Simulation summary

At the revPBE level, strontium yttrium niobate (P21/c, monoclinic) shows a ΔH_f of -2.94 eV atom⁻¹.
Experiment gives H3PO4 (P21/c) a cohesive energy of 3243.3 kJ/mol, or 4.2018 eV per atom (enthalpy of atomisation at 298 K). At the DFT-r2SCAN level, phosphoric acid (P21/c, monoclinic) shows a cohesion energy of 4.31 eV atom⁻¹.
As measured, KH3Se2O6 (Pbcn) has a formation enthalpy of -1329.1 kJ/mol (polycrystal, 298.15 K, solution calorimetry). At the rev-vdW-DF2 level, potassium trihydrogen selenite (Pbcn, orthorhombic) shows a ΔH_f of -1.10 eV atom⁻¹.
According to BEEF-vdW, Eu2O2(SO4) (C2/c) has a spin moment of europium of 6.16 Bohr magnetons and a spin moment of oxygen of 0.34 Bohr magnetons.
At the optB88-vdW level, Cr3B4 (Immm, orthorhombic) shows a magnetic moment of 0.00 μB per atom.
In experiments on Cs2NaFeCl6 (Fm-3m), the ordered moment is 3.4 μB (for Fe, 1.5 K, neutron powder diffraction). According to optB86b-vdW, double perovskite cesium sodium iron chloride (Fm-3m, cubic) has a spin moment of iron of 3.84 Bohr magnetons.
At the r2SCAN0 level, FeGe(OH)6 (P1, triclinic) shows a magnetic moment of 0.14 μB per atom.
Experiment gives NiCr2O4 (I41/amd) a bulk modulus of 183 GPa (powder, 300 K, synchrotron XRD in helium-loaded diamond-anvil cell). At the LAK level, nickel chromite (Fd-3m, cubic) shows an incompressibility of 189 GPa.
According to DFT-r2SCAN, orthorhombic ZnSiN2 (Pna21) has a ΔH_f of -0.97 eV atom⁻¹.
When Ta3N5 (Cmcm) is measured, the volume is 12.73 Å³/atom (diffraction). According to revPBE+D3, anosovite-type tantalum(V) nitride has an average volume per atom of 12.7 Å^3/atom.
At the DFT-PBE level, Ba2ZnWO6 (Fm-3m) shows a ΔH_f of -2.44 eV atom⁻¹.
Measurements on SrBi2Nb2O9 (Cmc21) find a band gap of 3.43 eV (orthorhombic). According to B3LYP, ferroelectric strontium bismuth niobate has a calculated bandgap energy of 4.31 eV.